DFT results

orthorhombic BaO3Ti, (001) in-plane biaxial strain of -2.4% by PBEsol → V/N 12.3 Å³/atom; vs expt.: unstrained BaO3Ti (Amm2): volume = 12.87 Å³/atom (diffraction)
rock salt PbS, +3% [110] uniaxial strain by PET-OMAD-S (machine-learned potential) → V/N 25.9 Å³/atom; vs expt.: unstrained PbS (Fm-3m): volume = 25.86 Å³/atom (120 K, diffraction)
trigonal HfN3NbTi in P-3m1, No. 164, +1.5% [0001] uniaxial strain by PET-OMat-S (machine-learned potential) → V/N 10.8 Å³/atom
hexagonal N3Nb2Ta in P-6m2, No. 187, (0001) in-plane biaxial strain of +0.75% by LDA → V/N 10.6 Å³/atom
CdZnO2 in R3m by PBE+D3(BJ) → V/N 14.3 Å³/atom
tetragonal HfNbO4 in P-4m2, No. 115, -2.4% [110] uniaxial strain by PBE → V/N 10.9 Å³/atom
trigonal Si5Sn3 in P3m1, No. 156 by r2SCAN → V/N 25.3 Å³/atom
fluorite-type PtSn2 in Fm-3m, No. 225 by PET-OMat-S (machine-learned potential) → V/N 23.4 Å³/atom; vs expt.: volume = 22.25 Å³/atom (diffraction)
orthorhombic HfSi4Ti3 in Pmmm, No. 47, pressure: 5 GPa by LDA → V/N 14.1 Å³/atom
orthorhombic GeHf3O8 in Immm, No. 71 by PBEsol → V/N 11.6 Å³/atom
trigonal C6PbSi5 in P3m1, No. 156 by PBE → V/N 11.7 Å³/atom
Hf3VO8 in C2/m by CHGNet 0.3.0 (machine-learned potential) → V/N 12.1 Å³/atom
tetragonal FeGe2LaPt in I-4m2, No. 119, (001) in-plane biaxial strain of +3% by PBE → V/N 19.7 Å³/atom
scotlandite (O3PbS) by SevenNet-l3i5 (machine-learned potential) → V/N 15.6 Å³/atom; vs expt.: volume = 14.77 Å³/atom (diffraction)
tetragonal CHfNNb in P4/mmm, No. 123 by PBE → V/N 11.6 Å³/atom
chalcopyrite MgP2Si in I-42d, No. 122, +1.6% [001] uniaxial strain by SCAN → V/N 20.8 Å³/atom; vs expt.: unstrained MgP2Si (I-42d): volume = 20.65 Å³/atom (diffraction)
HgZnSe2 in P3m1 by PBEsol → V/N 25.6 Å³/atom
orthorhombic GeSi3Ti2V2 in Pmm2, No. 25 by PBE → V/N 14.3 Å³/atom
GaAl2As3 in Cm by PBEsol → V/N 23.0 Å³/atom
ilmenite-type CdO3Sn by PET-OMat-S (machine-learned potential) → V/N 13.6 Å³/atom
cubic HfO6Pb2Ti in Fm-3m, No. 225 by PBE+U → V/N 13.5 Å³/atom
alpha-Sn in Fd-3m, No. 227 by MACE-MPA-0 (machine-learned potential) → V/N 35.8 Å³/atom; vs expt.: volume = 34.19 Å³/atom (diffraction)
tetragonal CdO2Sn in P4mm, No. 99 by r2SCAN+rVV10 → V/N 16.6 Å³/atom
rutile (O2Ti) by GFN1-xTB (tight binding) → V/N 9.3 Å³/atom; vs expt.: volume = 10.38 Å³/atom (diffraction)